DFT results

With r2SCAN meta-GGA, we obtain for monoclinic Br$_5$Li$_2$NaTl$_2$ (Cm, No. 8) a formation enthalpy of -1.51 eV per atom.
Calculations on tetragonal AsCa$_2$NSr (P4/mmm, No. 123) with DD-r2SCANH yield a calculated smallest valence-to-conduction band gap at the same k-point of 1.329 eV.
Calculations on CuSn2Sb (R3m) (on the lattice of AuSn2Sb) with HSE06 hybrid DFT yield an average DOS within approximately ±0.2 eV of the Fermi level of 0.460 states/eV per atom and a Fermi velocity averaged over the Fermi surface of 7.979 10⁵ m/s.
With r2SCAN+rVV10, we obtain for cubic BRu$_3$Ti (Pm-3m, No. 221) a formation enthalpy of -0.32 eV per atom.
With DFT (PBEsol), we obtain for Zn3Al (C2/m) (+2% biaxial strain in the (010) plane) (remark: doubtful) a Fermi velocity averaged over the Fermi surface of 13.32 10⁵ m/s.
With DFT (PBEsol), we obtain for tetragonal Au$_2$BaO$_4$ (I4$_1$/a, No. 88) (uniaxially strained by +2.4% along [001]) a calculated smallest valence-to-conduction band gap at the same k-point of 1.489 eV.
With r2SCAN meta-GGA, we obtain for tetragonal CdHg$_2$MgTe$_4$ (I-4, No. 82) (remark: without LO-TO splitting) a highest optical phonon frequency at Γ of 246 cm⁻¹.
With MACE-MPA-0 (machine-learned potential), we obtain for tetragonal Co$_6$TaTi (P4/mmm, No. 123) an incompressibility of 211 GPa.
With r2SCAN meta-GGA, we obtain for orthorhombic GeLi$_2$S$_4$Si (Fmm2, No. 42) a volume per atom of 20.2 Å³/atom.
With MACE-MPA-0+D3(BJ) (machine-learned potential), we obtain for rhombohedral NaScSe$_2$ (R3m, No. 160) a volume per atom of 22.7 Å³/atom.
Calculations on tetragonal GeIr$_3$ (I4/mcm, No. 140) (cell parameters taken from Ir$_3$Si) with DFT-LDA yield an average DOS within approximately ±0.2 eV of the Fermi level of 0.547 states/eV per atom.
Calculations on AlCV$_2$ MAX phase (P6$_3$/mmc, No. 194) with DFT-LDA (remark: doubtful: it includes the strain energy of another functional's geometry) yield a formation enthalpy of -0.59 eV per atom. Experimentally, it has a formation enthalpy of -188 kJ/mol (give or take 0.037, at 298 K, from a reaction's equilibrium temperature).
With r2SCAN meta-GGA, we obtain for monoclinic Na$_2$S$_3$Sc$_2$Te (C2, No. 5) (cell parameters taken from Na$_2$Al$_2$S$_3$Te) a static dielectric constant of 7.9.
Calculations on rhombohedral As$_3$In$_7$NP$_3$ (R3m, No. 160) with r2SCAN meta-GGA yield a formation enthalpy of -0.24 eV per atom.
With r2SCAN meta-GGA, we obtain for monoclinic GeKMg$_3$P$_4$Rb (P2, No. 3) a volume per atom of 25.2 Å³/atom.
With r2SCAN meta-GGA, we obtain for orthorhombic HfPdSb$_3$Ta (I2$_1$2$_1$2$_1$, No. 24) a volume per atom of 21.2 Å³/atom.